Calculated properties

HgIn in R3̄m by PBEsol, harmonic -> lowest optical phonon at Γ (negative if imaginary) by PBEsol 66 cm⁻¹, highest phonon at Γ without the LO shift by PBEsol 129 cm⁻¹, lowest phonon among the waves that double the cell (negative if imaginary) by PBEsol -1 cm⁻¹, top of the phonon spectrum by PBEsol 129 cm⁻¹
YHgTlPb in Pmmm by PBEsol -> share of the other modes' expansion at 300 K that stiffening modes cancel, by PBEsol 0.0 %
YbCu₂Si₂ in I4/mmm by r2SCAN -> energy of formation -0.54 eV per atom
SrMnSn in P4/nmm by r2SCAN+rVV10 -> net moment 0.00 μB per atom
Mg₂ZnIn in Fm3̄m by PBEsol, harmonic -> lowest optical phonon at Γ (negative if imaginary) by PBEsol 83 cm⁻¹, highest phonon at Γ without the LO shift by PBEsol 194 cm⁻¹, lowest phonon among the waves that double the cell (negative if imaginary) by PBEsol -40 cm⁻¹, frequency of the most imaginary phonon by PBEsol (negative, or 0 if there is none) -40 cm⁻¹, top of the phonon spectrum by PBEsol 230 cm⁻¹
MgIrCuSn in F-43m by r2SCAN+rVV10 -> width of the hyperbolic range of photon energy 0.00 eV, chroma C* 13, lightness L* 68, redness a* 0.00, yellowness b* -13, least plasma energy over polarisations 6.84 eV
ScPd2Ga in Fm-3m by r2SCAN -> volume 15.9 Å³ per atom [lab value: volume = 15.97 Å³/atom (diffraction)]
Nb₂C in P3̄m1 by r2SCAN -> energy of formation -0.58 eV per atom [lab value: Nb2C (Co2N type): formation enthalpy = -44.5 kcal/mol (298 K)]
Mg₄GeS₅ in I4 by r2SCAN -> volume 18.2 Å³ per atom
Li₃Al₂ in R3̄m by r2SCAN+rVV10 -> net moment 0.00 μB per atom
KHf₃Bi₅ in P6/mmm by r2SCAN+rVV10 -> highest vibration at Γ, without the longitudinal shift 186 cm⁻¹, lowest optical vibration 38 cm⁻¹, frequency of K in step with its own copies 53 cm⁻¹
CsRbCa₂F₆ in Fm3̄m by the Bethe-Salpeter equation (on r2SCAN's bands) -> binding energy of the lowest singlet exciton by the Bethe-Salpeter equation 1.439 eV, height of the first bright exciton above the lowest singlet 142 meV, separation of the lowest singlet from the first that isn't dark 142 meV, total oscillator strength of the first bright exciton 14.15 per nm³, best-polarised oscillator strength of the first bright exciton 14.1 per nm³, height of the lowest singlet exciton above the lowest triplet 220.3 meV